{"formula": "Cd2STe", "sg": "R3m", "xc": "PBEsol+U", "atomic volume [Å^3/atom]": 29.4}
{"formula": "In5AlAs6", "sg": "Pmm2", "xc": "DFT (r2SCAN)", "electron effective mass [m0]": 0.03}
{"formula": "Al2GaP3", "sg": "R3", "xc": "GFN1-xTB (tight binding)", "atomic volume [Å^3/atom]": 21.7}
{"formula": "CsNaPbF6", "sg": "P312", "xc": "r²SCAN+rVV10", "atomic volume [Å^3/atom]": 20.8}
{"formula": "Be4Te3O", "sg": "P-43m", "xc": "r²SCAN+D4", "formation energy per atom [eV atom⁻¹]": -0.68}
{"formula": "Rb3AuI2", "sg": "I4/mmm", "xc": "hybrid DFT (HSE06)", "remark": "doubtful", "directionally averaged hole effective mass (harmonic mean) [m0]": 1.901}
{"formula": "Ag2SiS3", "sg": "Cmc2_1", "xc": "DFT-PBEsol", "polycrystalline transverse sound velocity [km s⁻¹]": 1.956, "Debye temperature (elastic) [K]": 239.9}
{"formula": "Sr2AgO2I", "sg": "R-3m", "xc": "GW (G0W0 from r²SCAN)", "calculated smallest valence-to-conduction band gap at the same k-point [eV]": 4.331}
{"formula": "Zr2SnS5Se", "sg": "P3m1", "xc": "rVV10", "remark": "without LO-TO splitting", "highest optical phonon frequency at Γ [cm^-1]": 330}
{"formula": "ScGe", "sg": "Pnma", "xc": "DFT (r2SCAN)", "ρ [g/cm³]": 5.128, "average nearest-neighbor distance [Å]": 2.664, "lattice parameter along the a axis [Å]": 7.483, "unit-cell edge length b [Å]": 3.749, "lattice parameter c [Å]": 5.428, "Sc-site bond length averaged over the 7 nearest neighbours [Å]": 2.869}
{"formula": "Mo", "sg": "Im-3m", "case": "-3% uniaxial strain along [001]", "xc": "EAM (force field)", "atomic volume [Å^3/atom]": 15.4, "measured": "unstrained Mo (Im-3m): volume = 15.57 Å³/atom (diffraction)"}
{"formula": "Rb2SeBr4I2", "sg": "C2/m", "xc": "DFT (LDA)", "remark": "doubtful", "directionally averaged hole effective mass (harmonic mean) [m0]": 1.063}
{"formula": "K2TeS2", "sg": "Cmc2_1", "xc": "hybrid DFT (HSE06)", "calculated smallest valence-to-conduction band gap at the same k-point [eV]": 1.923}
{"formula": "LaYCu2Ga2", "sg": "P-3m1", "xc": "DFT-PBEsol", "mean density of states in a window of roughly ±0.2 eV centred on E_F [states/eV per atom]": 0.862, "isotropic shear modulus μ (Hill approximation) [GPa]": 34.84, "E_VRH [GPa]": 91.52, "elastic tensor component C11 [GPa]": 152.2, "elastic tensor component C12 [GPa]": 61.65, "elastic tensor component C13 [GPa]": 57.36}
{"formula": "Hg3In3AsP2Se3", "sg": "Cm", "xc": "DFT-PBEsol", "polycrystalline transverse sound velocity [km s⁻¹]": 1.794, "Debye temperature (elastic) [K]": 198.7}
{"formula": "Li2BiSbTe4", "sg": "P2/m", "xc": "DFT (r2SCAN)", "remark": "doubtful", "directionally averaged hole effective mass (harmonic mean) [m0]": 0.691}